Calculations on hcp Nb [P63/mmc] with DFT (PBE) yield a lowest zone-center optical phonon frequency (negative if imaginary) of -72.64 cm^-1.
With DFT-LDA, we obtain for perovskite AlTi3N a lowest zone-center optical phonon frequency (negative if imaginary) of 180.7 cm^-1.
Calculations on Si3Ge2Sn [P3m1] (+3.6% equibiaxial strain in (0001)) with DFT (PBEsol) yield a lowest zone-center optical phonon frequency (negative if imaginary) of 53.42 cm^-1.
With DFT (PBEsol), we obtain for PbSnSe2 [R-3m] a lowest zone-center optical phonon frequency (negative if imaginary) of 44.10 cm^-1.
Calculations on K3Cs [Fm-3m] with PBE+D4 yield a lowest zone-center optical phonon frequency (negative if imaginary) of 46.47 cm^-1.
With MACE-MPA-0 (machine-learned potential), we obtain for CuCdZnO3 [Imm2] (remark: doubtful: it relaxed to a cell whose proportions differ from the given one's by over 8%) a lowest zone-center optical phonon frequency (negative if imaginary) of 77.30 cm^-1.
Calculations on Ga5InAs2N8 [P-42m] with GFN1-xTB (tight binding) yield a lowest zone-center optical phonon frequency (negative if imaginary) of -345.7 cm^-1.
Calculations on SnHfSr2O6 [I4/m] with SevenNet-l3i5 (machine-learned potential) yield a lowest zone-center optical phonon frequency (negative if imaginary) of -85.45 cm^-1.
With DFT (PBE), we obtain for cubic lead hafnium oxide [Pm-3m] a lowest zone-center optical phonon frequency (negative if imaginary) of -103.8 cm^-1, an average ε∞ of 6.564, a polarization-averaged long-wavelength refractive index of 2.562 and a double refraction (ne − no) of 0.000.
With CHGNet 0.3.0 (machine-learned potential), we obtain for Ti2MoHfO8 [Cmmm] a lowest zone-center optical phonon frequency (negative if imaginary) of -145.7 cm^-1.
With DFT (PBEsol), we obtain for PbCaZr2O6 [P4/mmm] a lowest zone-center optical phonon frequency (negative if imaginary) of -159.7 cm^-1.
Calculations on Mn3Fe13 [P4/mmm] with PET-OMat-S (machine-learned potential) yield a lowest zone-center optical phonon frequency (negative if imaginary) of 154.6 cm^-1.
Calculations on ZnPtP2 [R3m] with PET-OMat-S (machine-learned potential) yield a lowest zone-center optical phonon frequency (negative if imaginary) of 45.13 cm^-1.
With RPBE, we obtain for Ti2SiGe [C2/m] (+2.4% biaxial strain in the (001) plane) a lowest zone-center optical phonon frequency (negative if imaginary) of 80.92 cm^-1.
With r2SCAN meta-GGA, we obtain for NbTaP2 [Imm2] (-3% equibiaxial strain in (010)) a lowest zone-center optical phonon frequency (negative if imaginary) of 171.4 cm^-1.
With DFT (PBE), we obtain for AlInAu [F-43m] a lowest zone-center optical phonon frequency (negative if imaginary) of 139.3 cm^-1.
With DFT (PBE), we obtain for 3C-SiC [F-43m] (+2.25% biaxial strain in the (110) plane) a lowest zone-center optical phonon frequency (negative if imaginary) of 724.8 cm^-1, an average ε∞ of 7.089 and a polarization-averaged long-wavelength refractive index of 2.662. In the lab, unstrained SiC (F-43m) shows an electronic permittivity of 6.52. In the lab, unstrained SiC (β, F-43m) shows a refractive index of 2.63 (at 589 nm).
With GFN1-xTB (tight binding), we obtain for TiGe3C4 [P3m1] a lowest zone-center optical phonon frequency (negative if imaginary) of 85.98 cm^-1.
With DFT (PBEsol), we obtain for AlTaO4 (aluminum orthotantalate) [C2/m] a lowest zone-center optical phonon frequency (negative if imaginary) of 93.72 cm^-1, an average ε∞ of 3.931 and a polarization-averaged long-wavelength refractive index of 1.983.
Calculations on CdHgSSe [P3m1] with PET-OMAD-S (machine-learned potential) yield a lowest zone-center optical phonon frequency (negative if imaginary) of 19.84 cm^-1.
Calculations on B2NAs [P-6m2] with DFT-LDA yield a lowest zone-center optical phonon frequency (negative if imaginary) of -266.1 cm^-1.
With DFT (PBEsol), we obtain for TiN (titanium(III) nitride) (uniaxial strain ∥ [001]: +3%) a lowest zone-center optical phonon frequency (negative if imaginary) of 444.5 cm^-1.
Calculations on ZrSrN2 [R-3m] with AM05 yield a lowest zone-center optical phonon frequency (negative if imaginary) of 90.74 cm^-1.
With PET-MAD-S 1.6 (machine-learned potential), we obtain for CsO (caesium peroxide) [Immm] a lowest zone-center optical phonon frequency (negative if imaginary) of 70.36 cm^-1.